Simulation summary

## SmTiGe [I4/mmm], (100) surface, 4.0 Å film
DFT-PBEsol results
computed band gap: 0.00 eV

## LuH2O2Cl [P21/m], (010) surface, 6.9 Å film
SCAN+rVV10 results
computed band gap: 4.98 eV

## Mo₂GaC [R3m], (112̄0) facet, 9.0 Å thick layer
HSE12 results
computed band gap: 0.00 eV
experimental value: bulk Mo2GaC (P63/mmc): band gap 0 eV (a metal, no gap)

## Mg₂Cd₄S₅Te [Cm]
DFT-PBEsol results
computed band gap: 0.78 eV

## RuCoNi₂ [P6̄m2]
WC results
computed band gap: 0.00 eV

## RaAgSF [P4/nmm]
DFT (r2SCAN) results
computed band gap: 1.69 eV

## B19 MoRh, (100) facet, 6.6 Å thick layer
HSE03 results
computed band gap: 0.00 eV
experimental value: bulk MoRh (phase not stated): band gap 0 eV (a metal, no gap)

## CrTi₂TaN₄ [P2/m]
hybrid DFT (HSE06) results
computed band gap: 0.00 eV